First-principles data

SrNiSn3 intermetallic (I4mm) by DFT (PBEsol) → calculated band gap 0.0 eV [expt.: band gap 0 eV (a metal, no gap)]
Rb2CaSe2O8 (R-3m), ε_biax = -0.75% in the (0001) plane by GLLB-SC → hole mass (harmonic mean over directions) 5.125 m_e
ordered ZnIn0.5Al1.5O4 (Cm) by DFT (PBEsol) → volume 10 Å³/atom
CoPtGeSi3 (R3m) by MACE-MPA-0 (machine-learned potential) → shear modulus (Hill average) 41.61 GPa, Young's modulus (Hill average) 114.6 GPa, elastic constant C11 197.3 GPa, elastic constant C12 115.4 GPa, elastic constant C13 137.8 GPa, elastic constant C33 246.6 GPa
V4Mo3Ni (P4/mmm) by PET-OMat-S (machine-learned potential) → bulk modulus 206 GPa
PtAu2AgIn2 (R3m) by r2SCAN meta-GGA → density of states within about 0.2 eV of the Fermi level 0.366 states/eV per atom
Hf4Ru2NiGa (R-3m) by SevenNet-0 (machine-learned potential) → bulk modulus 140 GPa
lead zinc telluride PbZn4Te5 (R-3m) by HSE06 hybrid DFT → calculated band gap 0.0 eV
arsenopyrite-type IrN2, +1% strain applied along the [010] axis by r2SCAN meta-GGA → volume 9 Å³/atom
BaSbTe2F (C2/m) by rVV10 → volume 32 Å³/atom
lithium calcium silver arsenide Li2CaAg2As2 (R-3m), -0.75% strain applied along the [0001] axis by mBEEF → volume 19 Å³/atom
Hg2SeTe (Cm) by DFT (PBEsol) → formation energy -0.2 eV/atom
Sn6Ge5Si5 (P3m1), +2% biaxial strain in the (0001) plane by PET-OMat-S+D3(BJ) (machine-learned potential) → volume 27 Å³/atom
zinc phosphide ZnP2 (Pna2_1), under 10 GPa pressure by HSE06 hybrid DFT → longest distance from P to its first shell of neighbours 2.320 Å, change in volume -10.07 %
WIr4 intermetallic (I4/m) by HSE06 hybrid DFT (remark: doubtful: it includes the strain energy of another functional's geometry) → formation energy -0.2 eV/atom
Al3PtAu2 intermetallic (P4/mmm) by MACE-MPA-0 (machine-learned potential) (remark: doubtful: it relaxed to a cell whose proportions differ from the given one's by over 8%; without LO-TO splitting) → highest zone-center phonon 271 cm-1
aluminum oxide AlO (Imm2), ε_biax = -2% in the (010) plane by LAK → volume 14 Å³/atom
thallium nickel fluoride TlNiF3 (Pm-3m), same cell size and shape as TlPdF3 by sX-LDA → magnetic moment 0.4 μB/atom [expt.: unstrained TlNiF3 (6H, P63/mmc): saturation moment per atom 0.084 μB (77 K)]
Ba2CrNbO6 (Fm-3m) by HSE06 hybrid DFT (remark: not the ground state) → magnetic moment 0.3 μB/atom
Ti2FeGa (F-43m), on the lattice of Mn2FeGa by DFT (PBEsol) (remark: doubtful) → density of states within about 0.2 eV of the Fermi level 1.316 states/eV per atom, largest spin moment on one atom 0.000 μB, spin polarisation near the Fermi level 59.27 %
W2Mo3Ni intermetallic (Cm) by AM05 → density of states within about 0.2 eV of the Fermi level 0.839 states/eV per atom
Si3TeO8 (C2) by SCAN+rVV10 → electron effective mass 1.45 m_e
HfRh intermetallic (P4/mmm) by r2SCAN meta-GGA → volume 17 Å³/atom [expt.: HfRh (Pm-3m): volume 16.80 Å³/atom (diffraction)]
BeCd3S2Te2 (R3m) by DFT (PBEsol) → shear modulus (Hill average) 17.96 GPa, Young's modulus (Hill average) 48.44 GPa, elastic constant C11 79.06 GPa, elastic constant C12 37.93 GPa, elastic constant C13 36.82 GPa, elastic constant C33 101.2 GPa